Simulation summary

Task: estimate the DFT (r2SCAN) result for rhombohedral Ba2NF (space group R-3m).
Answer: volume 23 Å³/atom

Task: estimate the hybrid DFT (HSE06) result for rhombohedral LaLiSTe (space group R-3m) (ε_biax = +1.5% in the (10-10) plane).
Answer: lattice constant a 4.672 Å, lattice constant c 35.14 Å, density 4.519 g/cm³, mean distance to the nearest neighbour 2.829 Å, shortest distance from Te to its first shell of neighbours 2.838 Å and longest distance from Te to its first shell of neighbours 2.865 Å

Task: estimate the hybrid DFT (HSE06) result for Ag2Cu2TiTe4 (space group I-42m) (-0.75% biaxial strain in the (001) plane).
Answer: volume 27 Å³/atom

Task: estimate the r²SCAN+D3(BJ)-ATM+SOC result for hexagonal Ta4GaInC2 (space group P-6m2) (in the Ta4GaAlC2 lattice).
Answer: density of states within about 0.2 eV of the Fermi level 0.380 states/eV per atom

Q: What does DFT-PBEsol give for CuAuAgIn (space group I-4m2)?
A: The energy of formation is -0.1 eV/atom.

Q: What does DFT-PBEsol give for monoclinic Ca4Mg2Sb3As (space group Cm) (in the Sr4Mg2Sb3As lattice) (remark: doubtful)?
A: The mean electronic relative permittivity is 10.27 and the long-wavelength refractive index (mean over directions) is 3.204.

Task: estimate the DFT-PBEsol result for tetragonal K2MnF2Cl4 (space group I4/mmm).
Answer: highest zone-centre vibration of the computed cell 633.7 cm⁻¹ and largest spin moment on one atom 2.516 μB

Task: estimate the SevenNet-l3i5 (machine-learned potential) result for cubic Ni2CoGa (space group F-43m) (remark: doubtful: the cell is unstable against strain in DFT).
Answer: elastic constant C11 174.4 GPa, elastic constant C12 181.3 GPa and elastic constant C44 113.4 GPa

Task: estimate the DFT-PBEsol result for monoclinic AgAu2Cu2 (space group C2/m).
Answer: density of states within about 0.4 eV of the Fermi level 0.285 states/eV per atom, shear modulus (Hill average) 31.51 GPa, Young's modulus (Hill average) 88.63 GPa, highest zone-centre vibration of the computed cell 186.5 cm⁻¹, energy of mixing from Au3Cu2 and Ag3Cu2 in the C2/m structure -23.90 meV/atom and Poisson's ratio (Hill average) 0.406

Task: estimate the DFT (r2SCAN) result for tetragonal MoPtO4 (space group I4_1md) (in the MnPtO4 lattice).
Answer: density of states within about 0.4 eV of the Fermi level 0.509 states/eV per atom

Q: What does BEEF-vdW give for trigonal NaAgZnS2 (space group P3m1)?
A: The calculated band gap is 0.0 eV.

Q: What does AM05 give for Pt2NiCuAl2 (space group R3m) (+4.5% shear strain between [1-100] and [11-20])?
A: The density of states within about 0.2 eV of the Fermi level is 0.535 states/eV per atom, the energy relative to the unstrained cell is 1.247 meV/atom and the shear stress is 0.509 GPa.

Q: What does hybrid DFT (HSE06) give for monoclinic K2InCl5 (space group C2)?
A: The mean distance from the Cl site to its first shell of neighbours is 2.470 Å.

Task: estimate the SevenNet-l3i5+D3(BJ) (machine-learned potential) result for triclinic Hg6S2Te3Se (space group P1).
Answer: volume 31 Å³/atom

Q: What does DFT (r2SCAN) give for LiAgGa2Se4 (space group I-4)?
A: The calculated band gap is 1.8 eV.
In experiments on Li0.5Ag0.5GaSe2 (alloy, I-42d), the band gap is 2.2 eV.

Task: estimate the evGW0@r²SCAN result for GaAl4N5 (space group Immm) (at 9 GPa).
Answer: calculated band gap 5.3 eV

Task: estimate the DFT (LDA) result for MgHfIrIn (space group F-43m).
Answer: shear modulus (Hill average) 53.49 GPa, Young's modulus (Hill average) 144.3 GPa, elastic constant C11 182.5 GPa, elastic constant C12 146.8 GPa and elastic constant C44 106.9 GPa

Task: estimate the DFT (r2SCAN) result for HfTa2W3 (space group Cmm2).
Answer: density of states within about 0.2 eV of the Fermi level 0.848 states/eV per atom, Drude plasma energy (mean over directions) 5.767 eV and resistivity times mean free path, ρλ (mean over directions) 8.450 10⁻¹⁶ Ω m²

Q: What does DFT (LDA) give for HfTiAu2 (space group P4mm) (at 5 GPa)?
A: The density of states within about 0.2 eV of the Fermi level is 0.493 states/eV per atom and the mean Fermi velocity is 4.554 10⁵ m/s.

Q: What does DFT-PBEsol give for tetragonal InGaN2 (space group P-4m2) (under 15 GPa pressure)?
A: The volume is 12 Å³/atom.

Task: estimate the B3LYP result for KLi2As (space group R3m) (on the lattice of KLi2P).
Answer: calculated smallest direct gap 1.329 eV

Task: estimate the DFT-PBEsol result for CaSn3Se4 (space group Pm-3m).
Answer: density 5.661 g/cm³, mean distance to the nearest neighbour 2.967 Å, lattice constant a 5.933 Å, mean distance from Sn to its 6 nearest neighbours 2.967 Å and mean distance from Ca to its 6 nearest neighbours 2.967 Å

Task: estimate the vdW-DF result for NaSr2LaSe4 (space group P2/m) (-1.5% biaxial strain in the (001) plane).
Answer: energy relative to the unstrained cell 3.134 meV/atom and mean in-plane stress, positive in tension -1.096 GPa

Task: estimate the optB86b-vdW result for tetragonal Pb3Sn2SeTe4 (space group I4mm) (under 6 GPa pressure).
Answer: calculated band gap 0.0 eV

Q: What does PET-OMat-S (machine-learned potential) give for orthorhombic SiC (silicon carbide) (space group Imm2)?
A: The mean lattice thermal conductivity at 300 K is 218.7 W/(m K) and the mean lattice thermal conductivity at 300 K with a single isotope of each element is 236.7 W/(m K).
As measured, SiC (6H, P63mc) has a thermal conductivity of 5 W/(cm K) (300 K).

Task: estimate the LAK result for monoclinic MgZnHg4S5Se (space group Cm) (remark: doubtful: it includes the strain energy of another functional's geometry).
Answer: energy of mixing from MgZn5S5Se and MgHg5S5Se in the Cm structure 4.082 meV/atom

Task: estimate the hybrid DFT (HSE06) result for Y2Co2In (space group Immm) (on the lattice of Y2Ir2In).
Answer: net moment 0.5 μB/atom

Q: What does r²SCAN+D3(BJ)-ATM give for monoclinic BaCaPdO4 (space group P2/m) (remark: doubtful)?
A: The mean electronic relative permittivity is 4.721 and the long-wavelength refractive index (mean over directions) is 2.173.

Q: What does hybrid DFT (HSE06) give for HfZnGa2 (space group C2/m)?
A: The density of states within about 0.4 eV of the Fermi level is 0.230 states/eV per atom.

Q: What does DFT-PBEsol give for triclinic MgGa2Se3Te (space group P1)?
A: The transverse speed of sound in a polycrystal is 1.943 km/s and the elastic Debye temperature is 215.8 K.

Task: estimate the hybrid DFT (HSE06) result for rhombohedral SiO2 (silicon dioxide) (space group R32) (under 10 GPa pressure).
Answer: volume 14 Å³/atom
In experiments on SiO2 (P3121) at ambient pressure, the volume is 12.62 Å³/atom (diffraction).

Q: What does HISS give for chalcopyrite CdSiAs2 (space group I-42d) (-1% biaxial strain in the (100) plane)?
A: The calculated smallest direct gap is 1.933 eV, the energy relative to the unstrained cell is 1.684 meV/atom and the mean in-plane stress, positive in tension is -1.159 GPa.
When unstrained CdSiAs2 (chalcopyrite, I-42d) is measured, the band gap is 1.55 eV (298 K, direct).